First-principles data

compound; space group; case; expt.; theory; theoretical band gap [eV]
Hf2H4Se3S; Cm; -; -; r²SCAN+D3(BJ); 0.98
Hg3Na2KSbP; R3m; -; -; PBEsol; 0.00
Mo3Ta2C2N3; P-6m2; -; -; HSE06; 0.00
tetragonal scheelite BiVO4; I41/a; -; -; HISS; 3.79
MgSr2P2; Cmc2_1; -; -; HSE06; 2.01
Sc2AsBi; P6_3/mmc; pressurized to 1.5 GPa; -; PBEsol; 0.00
Li2Mg2TlGaO6; C2; +0.75% biaxial strain in the (001) plane; -; DD-r²SCANH; 4.12
La2CaTe3; P-3m1; strained +1.8% in shear between [0001] and [1-100]; -; HSE06; 0.00
antifluorite K2Se; -; -; -; PBEsol+D3(BJ); 2.34
Sn5Pb2Si3; R3m; on the lattice of Sn5Ge2Si3; -; LDA; 0.00
InAuTe4; C2/m; -; -; HSEsol+SOC; 0.00
RbIO3; R3m; -; band gap 4.0 eV (powder); r²SCAN+D4; 3.16